{"compound": "La2Zn17", "space_group": "R-3m, rhombohedral", "method": "PET-OMat-S (machine-learned potential)", "formation energy [eV/atom]": -0.27, "observed": "formation enthalpy -473.2 kJ/mol (powder, 298 K, solution calorimetry in liquid tin)"}